DFT (PBEsol) predicts that Zr<sub>4</sub>WC<sub>5</sub> (R-3m, rhombohedral) (+3% [0001] uniaxial strain) has a volume per atom of 12.3 A^3/atom. DFT (PBEsol) gives Ba2InTaO6 (P4/mmm) (-1% biaxial strain in the (110) plane) a calculated direct band gap of 1.877 eV. DFT (PBEsol) gives CdCoO3 (P4/mmm) (started as P4/mbm) a magnetic moment of 0.46 μ_B/atom. DFT-LDA gives PbCd3Se2Te2 (Pm) a formation energy per atom of -0.36 eV per atom. GFN1-xTB (tight binding) gives Zr2SnPtS8 (C2/m) (+2.4% biaxial strain in the (100) plane) an electron effective mass m* of 0.57 m₀. r2SCAN+rVV10 gives ScPb2SbO6 (P4/mmm) (+3.6% biaxial strain in the (100) plane, other dimensions held) an electron effective mass m* of 0.32 m₀. LAK gives AlTiTaO<sub>6</sub> (P4<sub>2</sub>nm, tetragonal) a hole effective mass m<sub>h</sub>* harmonically averaged over directions of 1.944 m₀. DFT (PBE) predicts that NiCu3Al4 (Pmmm) (+2.4% uniaxial strain along [100]) (remark: doubtful: the k-mesh, or the interpolation on it, may be too coarse) has an electronic density of states near the Fermi level (within about 0.2 eV) of 0.207 states/eV per atom. DFT (PBE) gives full-Heusler MnCo<sub>2</sub>Ge an electronic density of states near the Fermi level (within about 0.2 eV) of 0.333 states/eV per atom, a mean Fermi speed of 4.952 10⁵ m/s, a spin polarization ratio near the Fermi energy of 96.36 % and a maximum spin magnetic moment on a single atom of 2.973 Bohr magnetons. In the lab, it shows an ordered moment of 3.25 μB (for Mn, XMCD). PET-OMAD-S (machine-learned potential) gives NbCoPb (F-43m, cubic) (ε<sub>biax</sub> = +4.5% in the (110) plane, all other strains zero) an E<sub>strained</sub> − E<sub>unstrained</sub> of 66.81 meV/atom and a ⟨σ<sub>∥</sub>⟩ (tension positive) of 12.08 GPa. HSE06 hybrid DFT predicts that a nanosheet of HfVSe<sub>4</sub> has a maximum spin magnetic moment on a single atom of 1.624 Bohr magnetons. r2SCAN meta-GGA predicts that TiSi (Cmmm, orthorhombic) (+2% [010] uniaxial strain) has a minimum optical phonon frequency ω<sub>min</sub> at the Γ point (imaginary modes negative) of 124.4 1/cm. SCAN gives CaPbNb2O6 (P4mm) (remark: doubtful: it includes the strain energy of another functional's geometry) a formation energy per atom of -2.52 eV per atom. r2SCAN meta-GGA gives NiAs-type CrTe (ferromagnetic order) an electronic density of states near the Fermi level (within about 0.4 eV) of 0.405 states/eV per atom, a spin polarization ratio near the Fermi energy of 97.03 % and a maximum spin magnetic moment on a single atom of 3.595 Bohr magnetons. When CrTe (NiAs type, P63/mmc) is measured, the ordered moment is 2.45 μB (for Cr). DFT (PBE) gives RhSn (P6<sub>3</sub>/mmc, hexagonal) (keeping the PtSn lattice) (remark: without LO-TO splitting) a highest phonon wavenumber at q = 0 (without LO–TO splitting) of 193 1/cm. SCAN gives BaAu<sub>2</sub> (P6/mmm, hexagonal) (remark: doubtful) an electronic density of states near the Fermi level (within about 0.2 eV) of 0.278 states/eV per atom.